compound  symmetry  case  method  remark  result  experiment
ordered Cs₀.₅Li₀.₅Ni₆SbO₉  Cm  -  r2SCAN+U  -  largest atomic moment 1.67 μB; magnetisation 0.00 T; lead of parallel spins over the best other order -65 meV per magnetic atom  -
B₈Ba₂₃HgO₂₄Sb₈  P3m1  -  r²SCAN  -  magnetic moment 0.00 μB/atom  -
BaLu₂Te₄  Pnma  -  r2SCAN+rVV10  -  density 6.98 g/cm³; energy above competing phases -43 meV/atom; cohesive energy 4.81 eV/atom  -
CaMnSi2O6  C2/c  (22-1) surface  r2SCAN+U  -  surface energy 1.09 J/m2  -
(101̄1) Hf₄N₃ surface  R3m  -  RPBE  -  adsorption energy of H by RPBE -1.27 eV  -
AlAmN₂  Fdd2  -  r²SCAN  -  density 9.13 g/cm³; energy above competing phases 264 meV/atom; cohesive energy 5.06 eV/atom  -
Ni₁₀O₉  R3̄m  -  r²SCAN  -  volume 9.2 Å³/atom  -
CaO₃S  P3̄  -  HSE06  -  calculated least direct gap 4.30 eV  -
pyrite-type As₂Pt  -  -  rev-vdW-DF2  -  magnetic moment 0.00 μB/atom  -
IOSc  P6₃/m  -  HSE06  -  magnetic moment 0.00 μB/atom  -
GeO₅Sc₂  Cmcm  -  r²SCAN  -  electronic permittivity 3.89; lowest optical vibration at Γ 96 cm⁻¹; highest vibration at Γ, with the longitudinal shift 845 cm⁻¹  -
(001) MnRh₂SbZn surface  P4/nmm  -  RPBE  on (001), next to Mn and Sb  energy of O2's fragments side by side in RPBE -2.95 eV  -
FO₃Tc  P2₁/c  -  r2SCAN+rVV10  -  volume 13.0 Å³/atom  volume 13.40 Å³/atom (158 K, diffraction)
TlInCl2  Amm2  -  r2SCAN+rVV10  -  bulk modulus 23 GPa  -
(110) O₉Si₂Sr₆Te surface  Fm3̄m  -  r²SCAN  -  ionization potential 4.33 eV  -
(0001) B₂CuIr₂ surface  P3̄m1  slab: large  r²SCAN  -  adsorption energy of CO by r2SCAN -2.30 eV  -
W2MoAu2Si5  Pmmn  (001) surface  RPBE  -  adsorption energy of S by RPBE -0.54 eV  -
Na3Pt  P63/mmc  compare: elements  RPBE  -  volume in RPBE 26.06 Å³ per atom; formation energy in RPBE -0.078 eV per atom  -
MnO₆ScSm₂  P1̄  -  r2SCAN+U  -  density 6.76 g/cm³  -
AsRhSe  P2₁3  -  r²SCAN  -  formation energy -0.67 eV/atom  -
Ac₂BaLa₃Sb₂Te₄  P4/mmm  -  r2SCAN+rVV10  -  formation energy -1.76 eV/atom  -
GeSe  Cmcm  -  the RPA on two polymorphs (on r2SCAN's orbitals)  -  energy above the other structure by the RPA 75 meV per atom  -
Hf₃Sc₂  Cmcm  -  r²SCAN  -  density 8.98 g/cm³; energy above competing phases 11 meV/atom; cohesive energy 5.42 eV/atom; states at Fermi level 0.96 per eV per atom  -
Sc₃CH₃F₈  Cm  -  r²SCAN  -  magnetic moment 0.00 μB/atom  -